Computed values

Q: What does rev-vdW-DF2 give for tetragonal ruthenium oxide RuO2 (P4_2/mnm) (remark: without LO-TO splitting)?
A: The maximum zone-center phonon frequency (no LO-TO splitting) is 701 cm⁻¹.
Measurements on RuO2 (P42/mnm) find a highest zone-centre phonon of 716 cm⁻¹ (rutile, single crystal, B2g, highest of Raman-active modes only, Raman scattering).

Q: What does SCAN give for wurtzite CdSe (remark: without LO-TO splitting)?
A: The maximum zone-center phonon frequency (no LO-TO splitting) is 189 cm⁻¹.

Q: What does r²SCANh give for CsCl-type TlI (Pm-3m) (remark: without LO-TO splitting)?
A: The maximum zone-center phonon frequency (no LO-TO splitting) is 25 cm⁻¹.
As measured, it has a zone-centre TO phonon of 52 cm⁻¹ (CsCl type).

Task: estimate the PBE+D3 result for monoclinic lithium vanadium oxide LiV3O8 (P2_1/m) (remark: without LO-TO splitting).
Answer: maximum zone-center phonon frequency (no LO-TO splitting) 1034 cm⁻¹

Task: estimate the PET-OMat, harmonic, on a structure that the potential relaxed and DFT didn't result for rocksalt CdO (remark: without LO-TO splitting).
Answer: maximum zone-center phonon frequency (no LO-TO splitting) 231 cm⁻¹
In experiments on CdO (Fm-3m), the highest zone-centre phonon is 262 cm⁻¹ (rocksalt, infrared measurements).

Task: estimate the vdW-DF2 result for CsCl-type TlBr (Pm-3m) (remark: without LO-TO splitting).
Answer: maximum zone-center phonon frequency (no LO-TO splitting) 31 cm⁻¹
Experimentally, TlBr (Pm-3m) has a zone-centre TO phonon of 43 cm⁻¹ (table mostly at 300 K).

Task: estimate the r²SCAN+rVV10 result for spinel ZnCr2S4 (remark: without LO-TO splitting).
Answer: maximum zone-center phonon frequency (no LO-TO splitting) 392 cm⁻¹

Task: estimate the PBEsol result for 1T-TiSe2 (remark: without LO-TO splitting).
Answer: maximum zone-center phonon frequency (no LO-TO splitting) 305 cm⁻¹

Q: What does LDA give for stannite-type Cu2CoSnS4 (remark: without LO-TO splitting)?
A: The maximum zone-center phonon frequency (no LO-TO splitting) is 361 cm⁻¹.

Task: estimate the optB86b-vdW result for B1 SrS (remark: without LO-TO splitting).
Answer: maximum zone-center phonon frequency (no LO-TO splitting) 188 cm⁻¹
In experiments on SrS (Fm-3m), the zone-centre TO phonon is 194 cm⁻¹ (NaCl type).

Task: estimate the PET-OMat, harmonic, on a structure that the potential relaxed and DFT didn't result for alpha-Sn (Fd-3m) (remark: without LO-TO splitting).
Answer: maximum zone-center phonon frequency (no LO-TO splitting) 178 cm⁻¹
When Sn (diamond cubic (alpha-Sn), Fd-3m) is measured, the highest zone-centre phonon is 198 cm⁻¹ (film, 300 K, Raman spectroscopy).

Q: What does r²SCAN+D3 give for cubic B1 N1 (F-43m) (remark: without LO-TO splitting)?
A: The maximum zone-center phonon frequency (no LO-TO splitting) is 1053 cm⁻¹.
In the lab, B1 N1 (F-43m) shows a highest zone-centre phonon of 1055 cm⁻¹ (zinc blende, UV Raman).

Task: estimate the PET-OMat, harmonic, on a structure that the potential relaxed and DFT didn't result for M-type hexaferrite SrFe12O19 (remark: without LO-TO splitting).
Answer: maximum zone-center phonon frequency (no LO-TO splitting) 707 cm⁻¹
In experiments on SrFe12O19 (hexagonal M-type hexaferrite, P63/mmc), the highest zone-centre phonon is 734 cm⁻¹ (film, 300 K, Raman).

Q: What does LAK give for tetragonal Cd1 P2 Si1 (I-42d) (remark: without LO-TO splitting)?
A: The maximum zone-center phonon frequency (no LO-TO splitting) is 474 cm⁻¹.

Q: What does PET-OMat, harmonic, on a structure that the potential relaxed and DFT didn't give for monoclinic LaVO4 (remark: without LO-TO splitting)?
A: The maximum zone-center phonon frequency (no LO-TO splitting) is 863 cm⁻¹.
In experiments on LaVO4 (P21/c), the highest zone-centre phonon is 882 cm⁻¹ (single crystal, polarized Raman).

Q: What does r²SCAN+rVV10 give for monoclinic GaTe (C2/m) (remark: without LO-TO splitting)?
A: The maximum zone-center phonon frequency (no LO-TO splitting) is 285 cm⁻¹.
In experiments on it, the highest zone-centre phonon is 283 cm⁻¹ (monoclinic layered, single crystal, 300 K, micro-Raman).

Q: What does BEEF-vdW give for 211 MAX phase Ta2AlC (remark: without LO-TO splitting)?
A: The maximum zone-center phonon frequency (no LO-TO splitting) is 658 cm⁻¹.

Q: What does revTPSS give for anti-ReO3 Cu3N (remark: without LO-TO splitting)?
A: The maximum zone-center phonon frequency (no LO-TO splitting) is 679 cm⁻¹.
Experiment gives Cu3N (cubic anti-ReO3, Pm-3m) a highest zone-centre phonon of 629.1 cm⁻¹ (film, FTIR reflectivity and transmissivity).

Q: What does HSE06 give for zinc-blende ZnSe (F-43m) (remark: without LO-TO splitting)?
A: The maximum zone-center phonon frequency (no LO-TO splitting) is 202 cm⁻¹.
Measurements on it find a highest zone-centre phonon of 205 cm⁻¹ (zinc blende, powder, 300 K, Raman scattering).

Task: estimate the PBE0 result for orthorhombic I1 Sb1 Se1 (Pnma) (remark: without LO-TO splitting).
Answer: maximum zone-center phonon frequency (no LO-TO splitting) 232 cm⁻¹
In experiments on I1 Sb1 Se1 (Pnma), the highest zone-centre phonon is 206 cm⁻¹ (film, Raman scattering).

Q: What does B3LYP give for ferroelectric NaNO2 (remark: without LO-TO splitting)?
A: The maximum zone-center phonon frequency (no LO-TO splitting) is 1386 cm⁻¹.
In the lab, it shows a highest zone-centre phonon of 1320 cm⁻¹ (ferroelectric, 298 K, A1 internal mode nu1, only TO modes listed).

Task: estimate the PBE0 result for α-MoO3 (Pnma) (remark: it relaxed far from the starting structure; without LO-TO splitting).
Answer: maximum zone-center phonon frequency (no LO-TO splitting) 1104 cm⁻¹
When it is measured, the highest zone-centre phonon is 1004 cm⁻¹ (298 K, b_u Mo-O1 stretch, infrared spectroscopy).

Task: estimate the BLYP result for rock-salt TmTe (Fm-3m) (4f electrons in the valence) (remark: without LO-TO splitting).
Answer: maximum zone-center phonon frequency (no LO-TO splitting) 99 cm⁻¹
As measured, TmTe (Fm-3m) has a zone-centre TO phonon of 115 cm⁻¹ (IR reflectivity).

Q: What does PBEsol give for trigonal rubidium iron molybdenum oxide RbFeMo2O8 (P-3m1) (remark: without LO-TO splitting)?
A: The maximum zone-center phonon frequency (no LO-TO splitting) is 946 cm⁻¹.